DFT results

rock-salt NaCl [Fm-3m]
functional: GW (G0W0 from PBE)
calculated direct band gap: 8.177 eV
lab value: band gap 8.6 eV (NaCl structure)

PbBr2 [R-3m, rhombohedral], initial space group R-3m, form 1
functional: DFT-LDA
volume: 32.4 Å^3/atom
lab value: PbBr2 (Pnma): volume 30.34 Å³/atom (diffraction)

Ge5SiN8 [R-3m, rhombohedral], under biaxial strain of -0.8% in the (0001) plane
functional: GGA-PBEsol
calculated E_gap: 2.13 eV

Si4Ge2CSn [P3m1, trigonal], P3m1 configuration, 8% heteroatomic pairs
functional: GGA-PBE
DOS within ~0.4 eV of EF: 0.174 states/eV per atom

2H-WSe2 [P63/mmc], +1% biaxial strain in the (0001) plane
functional: PBE+D3(BJ)
volume: 20.2 Å^3/atom
lab value: unstrained WSe2 (P63/mmc): volume 20.15 Å³/atom (diffraction)

γ-Si3N4 [Fd-3m, cubic]
functional: DFT-LDA
remark: doubtful: it includes the strain energy of another functional's geometry
formation energy: -1.34 eV/atom
lab value: formation enthalpy -776 kJ/mol (powder, oxide melt drop solution calorimetry)

CrVO4-type PVO4 [Cmcm], spins alternating (001) planes
functional: HSE
net magnetization: 0.00 μB/atom

NbMo3Se8 [Pmm2], -0.75% biaxial strain in the (001) plane
functional: PBE+D3(BJ)
volume: 19.7 Å^3/atom

CaPbTi2O6 [Pmm2]
functional: revTPSS
calculated E_gap: 2.49 eV

Sc2O3 [R-3c], on the lattice of Y2O3
functional: rSCAN
calculated direct band gap: 4.072 eV
lab value: unstrained Sc2O3 (Ia-3): band gap 6.0 eV (approximate)

NbNO [I41md]
functional: GW (G0W0 from PBEsol)
calculated direct band gap: 2.275 eV
lab value: NbNO (P21/c): band gap 2.1 eV (film)

WTa5C6 [C2/m, monoclinic]
functional: GGA-PBEsol
volume: 10.8 Å^3/atom

ZnPb2Te3 [I4/mmm, tetragonal], 0.5 GPa
functional: r²SCAN
(V − V0)/V0: -1.303 %

VFe2ScO6 [Cmc21, orthorhombic]
functional: PBE+U
largest single-site spin moment (m_max): 3.730 Bohr magnetons

Ni2Ir3Fe [P3m1, trigonal]
functional: PET-OMat-S (machine-learned potential)
remark: without LO-TO splitting
highest-frequency Γ mode without LO–TO splitting: 304 cm⁻¹

AlGa2BN4 [Pm, monoclinic]
functional: r²SCAN
average electron effective mass: 0.31 mₑ